K4BeAs2 [R-3m], neutral K-site vacancy (4-fold site), 49-atom cell, from the pure elements | r2SCAN+D3(BJ) (remark: doubtful: it includes the strain energy of another functional's geometry) | formation energy E_f: 2.03 eV
NaYCoWO6 [P21], neutral Y antisite on the W site, 40-atom cell | PBEsol | total spin magnetic moment of the cell: 13 Bohr magnetons | largest local spin magnetic moment μ_spin: 2.693 Bohr magnetons
ZrCu4Zn [F-43m], neutral Cu antisite on the Zr site, 24-atom cell | r2SCAN+rVV10 | D(E) averaged from about 0.4 eV below to about 0.4 eV above EF: 0.431 states/eV per atom
Zn2CrAl3O8 [R-3m] | r2SCAN+rVV10 | largest local spin magnetic moment μ_spin: 2.571 Bohr magnetons
Cd3Hg2ZnS6 [P3m1], neutral Hg-site vacancy (site 2 of 2), 48-atom cell | r²SCAN | mean outward displacement of first-shell atoms from the defect site: -0.200 Å | max. displacement of host atoms: 0.214 Å
HfTaS2Se2 [P3m1], Cl incorporated on the S sublattice (next to 3 Hf), 1 in 8 | optB88-vdW | D(E) averaged from about 0.4 eV below to about 0.4 eV above EF: 0.425 states/eV per atom
PoHgSe2 [C2/m], sheet, 3 layers | HSE06+D3 | calculated electronic band gap: 1.15 eV
CdMn2Br6 [P-31m] | HISS | effective mass of electrons: 0.35 mₑ
ordered InSe0.5S0.5 [P63mc], 2D slab, 1 layer | r2SCAN+D3(BJ) | formation energy: -0.65 eV per atom
ZrNi2In5 [C2/m], Fe incorporated on the Ni sublattice, 1 in 8 | OFR2 (remark: doubtful: it includes the strain energy of another functional's geometry) | energy of substitution: 0.93 eV
ZrV2Ge2 [P4/mbm] | LDA (remark: doubtful: it includes the strain energy of another functional's geometry) | formation energy: -0.40 eV per atom
Sc3In2Al3N8 [P3m1], neutral N-site vacancy (next to 3 Al and 1 In), 48-atom cell | r2SCAN+rVV10 | total spin magnetic moment of the cell: 0.977 Bohr magnetons | largest local spin magnetic moment μ_spin: 0.049 Bohr magnetons
BaYAgS2Se [Cmcm], Sb substituting for Se, 1 in 6 | HSE06 (remark: doubtful: it includes the strain energy of another functional's geometry) | energy of substitution: 3.25 eV
ordered Sc0.2Al0.8N [Cm], C incorporated on the N sublattice (site 4 of 5), 1 in 15 | DD-r2SCANH (remark: doubtful) | calculated largest gap near EF: 3.032 eV [observed: Sc0.2Al0.8N (alloy, P63mc): band gap 5.0 eV (film, absorption edge from spectroscopic ellipsometry)]
Hf2ZnC [R-3m] | LDA | D(E) averaged from about 0.4 eV below to about 0.4 eV above EF: 0.410 states/eV per atom
Hf2GaN [P63/mmc], (10-10) surface, 11.0 Å film | HSE06 | D(E) averaged from about 0.2 eV below to about 0.2 eV above EF: 0.342 states/eV per atom
MgMoFe4 [F-43m], Ti incorporated on the Mo sublattice, 1 in 4 | PBEsol+DMFT | largest long-lived d-shell local moment in the paramagnetic state: 1.102 Bohr magnetons | largest instantaneous d-shell moment m_inst: 2.072 Bohr magnetons
Hf2Ir [I4/mmm], (001) facet, 5.2 Å film | PBEsol | calculated electronic band gap: 0.00 eV
MgRuFeP2 [I-4m2], neutral Ru vacancy, 25-atom cell, from the pure elements | LAK (remark: doubtful: it includes the strain energy of another functional's geometry) | formation energy E_f: 1.29 eV
Nb6C5N [P-31m], (10-10) facet, 4.6 Å film | PBEsol | surface energy: 3.63 J m⁻²
CsInBr2 [C2/c], (001) facet, 10.0 Å film | PET-OMAD-S (machine-learned potential) | surface energy: 0.06 J m⁻²
CaY2Al9 [R-3m], Sr incorporated on the Y sublattice, 1 in 8 | PBEsol | energy of substitution: 1.02 eV
α-Rb2Te [Pnma] | r²SCAN | volume: 46.6 Å³ per atom
BaCoSO [P21/m], La incorporated on the Ba sublattice, 1 in 8 | HSE06 | calculated largest gap near EF: 1.919 eV | calculated energy gap between occupied and unoccupied states: 1.919 eV | total spin magnetic moment of the cell: 1 Bohr magnetons | largest local spin magnetic moment μ_spin: 2.475 Bohr magnetons [observed: undoped BaCoSO (Cmcm): band gap 1.3 eV (single crystal, 295 K, optical conductivity from reflectance)]
Ga6Te5Se, Ge incorporated on the Ga sublattice (site 2 of 6) in a sheet, 1 in 18 | HSE06 | calculated largest gap near EF: 1.111 eV | calculated energy gap between occupied and unoccupied states: 0.000 eV
ZrTi2Pt9 [P-3m1] | PBEsol | volume: 15.2 Å³ per atom
BaSr2Zn [P4/mmm], (110) facet, 8.4 Å film | PBEsol (remark: doubtful) | D(E) averaged from about 0.2 eV below to about 0.2 eV above EF: 1.208 states/eV per atom
CaNiAl [Pbcm], (010) surface, 15.0 Å film | HSE06 (remark: doubtful: it includes the strain energy of another functional's geometry) | surface energy: 1.35 J m⁻²
Ag5Cu4 [Fmmm] | MEAM (force field) (remark: without LO-TO splitting) | highest optical phonon frequency at Γ: 222 cm^-1
Ba2SrMg [P4mm], neutral Ba-site vacancy (12-fold site), 32-atom cell, from the pure elements | r2SCAN+D3(BJ) (remark: doubtful: it includes the strain energy of another functional's geometry) | formation energy E_f: 0.94 eV
Pt5Cu [C2/m] | r2SCAN+SOC (remark: doubtful: it includes the strain energy of another functional's geometry) | formation energy: -0.07 eV per atom
In3GaP2Sb2 [R3m], (11-20) surface, 6.5 Å film | PET-MAD-S 1.6 (machine-learned potential) | surface energy: 0.58 J m⁻²